Crystal	Space group	Case	Functional	n at 589 nm including e–h interaction	expt.
CrVO4-type gallium phosphate	-	-	HSE06+BSE	1.764	GaPO4 (quartz type, P3121): refractive index 1.603 (at 589 nm)
AgPbBr3	Pm, no. 6	-1.2% (001) biaxial strain	HSE06+BSE	2.383	-
YAuO2	R-3m, no. 166	-	HSE06+BSE	2.615	-
GaAlN2	P4/mmm, no. 123	+1% (100) biaxial strain	HSE06+BSE	2.556	-
SnGeHfO6	P312, no. 149	-	G0W0+BSE	2.126	-
GaAl2N3	I4/mmm, no. 139	(001) biaxial strain, ε∥ = -2.4%, ε⊥ = 0	HSE06+BSE	2.316	GaAl2N3 (alloy, P63mc): refractive index 2.211 (film, along c, prism coupling at 632.8 nm)
MgZnO2	P4/nmm	-1% biaxial strain in the (001) plane	HSE06+BSE	1.983	-
ScAg2GaS4	I-4	-	HSE06+BSE	2.702	-